At the AM05 level, wurtzite ZnTe (space group P63mc) (-2.4% biaxial strain in the (0001) plane) shows an atomic volume of 27.3 Å3/atom. In experiments on unstrained ZnTe (P63mc), the volume is 27.59 Å³/atom (diffraction).

At the PET-OMAD-S (machine-learned potential) level, InAl2P3 (space group I-4m2) shows an atomic volume of 22.0 Å3/atom.

According to PET-OMat-S (machine-learned potential), nickeline (NiAs) ((0001) biaxial strain, ε = +2%) has an atomic volume of 14.7 Å3/atom. When unstrained NiAs (P63/mmc) is measured, the volume is 14.07 Å³/atom (diffraction).

At the PET-OMat-S (machine-learned potential) level, Al₂InNAs₂ (space group #119) ((001) biaxial strain, ε = -1%) shows an atomic volume of 19.5 Å3/atom.

At the PBEsol level, CsCl-type LiAg (space group Pm-3m) shows an atomic volume of 15.0 Å3/atom. Measurements on it find a volume of 15.90 Å³/atom (diffraction).

According to r²SCAN, VNb (space group #221) has an atomic volume of 15.7 Å3/atom.

At the PBE+rVV10L level, SnP₃ (space group #166) shows an atomic volume of 21.0 Å3/atom. In experiments on it, the volume is 20.65 Å³/atom (diffraction).

At the PET-OMat-S (machine-learned potential) level, TiCuAl (space group I4mm) shows an atomic volume of 14.6 Å3/atom.